Formula, Symmetry, Case, Method, Remark, Result, experimental value
TaC, P63/mmc, -, GGA-PBE, -, volume 13 A^3/atom, TaC (Fm-3m): volume = 11.04 Å³/atom (diffraction)
Ba2TiSnO6, Amm2, "uniaxial strain ∥ [001]: +2.4%, transverse dimensions constant", PBEsol+U, doubtful, directionally averaged hole effective mass (harmonic mean) 1.108 mₑ, -
Na3BrI2, P-3m1, -, GW (G₀W₀@PBE), -, "calculated direct gap Eg,dir 5.307 eV", -
Ge3N4, P31c, -, PET-OMAD-S (machine-learned potential), -, E_f -0.2 eV per atom, Ge3N4 (phase not stated): formation enthalpy = -67 kJ/mol (298 K)
Pd4SiGe, P-6m2, -, MACE-MPA-0 (machine-learned potential), -, volume 15 A^3/atom, -
TiMn2 Laves phase, -, using the HfMn2 cell parameters, r²SCAN, -, electronic density of states near the Fermi level (within about 0.4 eV) 1.266 states/eV per atom, -
Ag4ClI3, P3m1, +1% [11-20] uniaxial strain, r2SCAN+D3(BJ), -, calculated bandgap energy 1.5 eV, -
InAuO, Cmme, at 6 GPa, PET-MAD-S 1.6 (machine-learned potential), -, volume 18 A^3/atom, -